Calculated properties

[r2SCAN] NbMn8Co3 (space group P3m1) (remark: doubtful): volume = 13 Å³/atom
[r2SCAN] EuInZn (space group Imm2): volume = 25 Å³/atom
[PET-OMAD-S (machine-learned potential)] Rh2TaV5 (space group P-4m2), (001) in-plane biaxial strain of +1%: volume = 14 Å³/atom
[rev-vdW-DF2] NS2 (space group P42nm): volume = 19 Å³/atom
[r2SCAN] PbZn4Se2Te3 (space group I-4m2): volume = 29 Å³/atom
[PBEsol] SmCoGe (space group P4/nmm): volume = 18 Å³/atom
[rev-vdW-DF2] carbon diselenide (CSe2) (space group P42/mnm), under 2 GPa pressure: volume = 26 Å³/atom
[r2SCAN] Ag2CdSe2SiTe2 (space group Pm): volume = 28 Å³/atom
[HSE06] Ga2Li2S3Te (space group C2): volume = 22 Å³/atom
[r2SCAN] CoGe2Ni (space group P21/m): volume = 13 Å³/atom
[EAM (force field)] L10 NiPt (space group P4/mmm), -1.2% biaxial strain in the (100) plane: volume = 12 Å³/atom
[PBEsol] tetragonal CuO2Sr, -0.75% axial strain in the [001] direction: volume = 13 Å³/atom
[MACE-MPA-0 (machine-learned potential)] BaGe2Pt (space group R-3m): volume = 24 Å³/atom
[PBEsol] B2 Mo0.5W0.5: volume = 15 Å³/atom
[PBEsol] Mn4NiPd (space group Amm2): volume = 11 Å³/atom
[MACE-MPA-0 (machine-learned potential)] plutonium (Pu) (space group Fddd), (010) in-plane biaxial strain of +2.4%: volume = 18 Å³/atom [experiment: unstrained Pu (P21/m): volume = 20.03 Å³/atom (diffraction)]